First-principles data

Compound; Symmetry; Case; Method; Result; lab value
Ba2FeNbO6 (barium ferroniobate); P4/mmm; in the ferromagnetic phase; HSE03; net magnetic moment 0.50 μB/atom; -
Co6GeSi5; Pmm2; -0.75% uniaxial strain along [001]; PBE; net magnetic moment 0.23 μB/atom; -
IrAl2; P4/mmm; -; r2SCAN; "density of states within about 0.2 eV of the Fermi level 0.270 states/eV per atom; mean Fermi velocity 9.742 10⁵ m/s"; -
ordered InTe0.5Se0.5; R3m; -; r²SCAN+rVV10; calculated band gap 0.53 eV; -
ordered Li4Sr0.5Ca0.5B2O6; P2/m; [001]–[010] shear strain: +1.5%; MACE-MPA-0 (machine-learned potential); "energy relative to the unstrained cell 0.226 meV/atom; shear stress 0.454 GPa"; -
V2NbTa2C5; Immm; -; PBE; "lattice constant a 3.095 Å; lattice constant b 4.383 Å; lattice constant c 15.44 Å; density 9.780 g/cm³; mean distance to the nearest neighbour 2.169 Å; shortest distance from V to its first shell of neighbours 2.151 Å"; -
wurtzite gallium mononitride; P63mc; -1% strain applied along the [1-100] axis; PBEsol; volume 11.3 Å³/atom; unstrained GaN (P63mc): volume 11.52 Å³/atom (diffraction)
K2SeBr6 (potassium hexabromoselenate(IV)); Fm-3m; 2 GPa; HSE06@PBE; calculated band gap 2.20 eV; -
InSbTe3; -; 2D sheet; PBE+rVV10L; work function 5.05 eV; -
CsCu4Se3; P4/mmm; -; PBEsol; volume 20.2 Å³/atom; -
MgSnSeTe; P4/mmm; -; PET-MAD-S 1.6 (machine-learned potential); formation energy -0.70 eV/atom; -
Au4Cu2Pd3Sb3; P3m1; -; r2SCAN; formation energy 0.09 eV/atom; -
high-temperature trivanadium pentoxide; -; -3% biaxial strain parallel to (001), zero out-of-plane strain; PBEsol; "mean distance to the nearest neighbour 1.877 Å; shortest distance from O to its first shell of neighbours 1.817 Å; longest distance from O to its first shell of neighbours 2.074 Å"; -
21R-carborundum; -; +1.5% strain applied along the [1-100] axis; PET-MAD-S 1.6 (machine-learned potential); volume 10.5 Å³/atom; unstrained SiC (P3m1): volume 10.35 Å³/atom (diffraction)
Ag3Au5; I4/mmm; +1% biaxial strain in the (110) plane; PBE; volume 17.8 Å³/atom; -
ordered Hf0.5Zr0.5Se2; -; 2D sheet, biaxial in-plane strain ε = +3%; HSE06@PBE; electron affinity 4.60 eV; -
MgSnGe2O4; Cm; -; rev-vdW-DF2; formation energy -1.55 eV/atom; -
CaF2; Fm-3m; -0.5% biaxial strain in the (111) plane; PET-MAD-S 1.6 (machine-learned potential); "energy relative to the unstrained cell 0.228 meV/atom; mean in-plane stress, positive in tension -0.588 GPa"; -
β-trisilicon tetranitride; -; -; PBE; hole mass (harmonic mean over directions) 1.028 m_e; -
ZrMoN2; P-3m1; -; SevenNet-l3i5 (machine-learned potential); volume 11.4 Å³/atom; -
Ta2O5; Cmmm; +1.5% biaxial strain in the (001) plane; r2SCAN; volume 14.2 Å³/atom; unstrained Ta2O5 (Pmmm): volume 12.73 Å³/atom (diffraction)
rock-salt rubidium bromide; Fm-3m; 3 GPa; GW (G0W0 from PBE); calculated band gap 7.02 eV; RbBr (rocksalt, Fm-3m) at ambient pressure: band gap 7.4 eV
Pb2Ti2P3Cl3; P-6m2; 1 GPa; PBE; change in volume -2.201 %; -
Ga5AlN6; P31m; -; HSE06@PBE; calculated smallest direct gap 3.602 eV; -